First-principles data

[DFT-PBEsol] Cu2InGaO4 (space group P-3m1), +1.2% uniaxial strain along [1-100] (remark: doubtful): orientationally averaged effective hole mass (harmonic average) = 2.879 m0
[DFT-r2SCAN] Cd₃Mg₄O₇ (space group Imm2), under uniaxial strain of -0.5% in the [010] direction: calculated electronic band gap = 1.69 eV
[rVV10] Pb2BiNbO6 (space group Pmm2): volume per atom = 17.4 Å^3/atom
[DFT-HSE06] TiRuIrAl (space group P4mm), at a pressure of 9 GPa: calculated electronic band gap = 0.00 eV
[GW (G₀W₀@PBE)] B1 BaS, under uniaxial strain of -1% in the [001] direction: calculated minimum vertical band gap = 3.479 eV; vs experimental value: unstrained BaS (NaCl structure, Fm-3m): smallest direct gap = 3.94 eV (2 K, at X)
[DFT-PBE] HfZrTi₂Mo₂N₆ (space group Pm), -1% biaxial strain parallel to (001): DOS near E_F (about ±0.4 eV) = 0.356 states/eV per atom, elastic strain energy = 3.020 meV/atom, half-trace of the in-plane stress tensor (compression negative) = -4.405 GPa
[DFT-PBEsol] Mn₃CoCu₂Al₆ (space group P4/mmm): enthalpy of formation = -0.30 eV atom⁻¹
[MACE-MPA-0 (machine-learned potential)] AlPO₄ (space group P2₁), +1.5% biaxial strain parallel to (010): volume per atom = 16.8 Å^3/atom; vs experimental value: unstrained AlPO4 (P3121): volume = 12.86 Å³/atom (diffraction)
[DFT-PBEsol] Cs2PbSnI6 (space group P4/m), -3.6% biaxial strain in the (001) plane: electron band mass = 0.12 m0
[DFT-PBE] Ga₂NP (space group P3m1) (remark: without LO-TO splitting): highest optical phonon frequency at Γ = 541 cm-1
[SevenNet-l3i5 (machine-learned potential)] K₂NaCl₃ (space group P3̄m1), +2.4% biaxial strain parallel to (0001): elastic strain energy = 2.928 meV/atom, half-trace of the in-plane stress tensor (compression negative) = 0.653 GPa
[MACE-MPA-0 (machine-learned potential)] Cd₃In₂GeO₈ (space group Cm), under uniaxial strain of -1% in the [100] direction: volume per atom = 14.2 Å^3/atom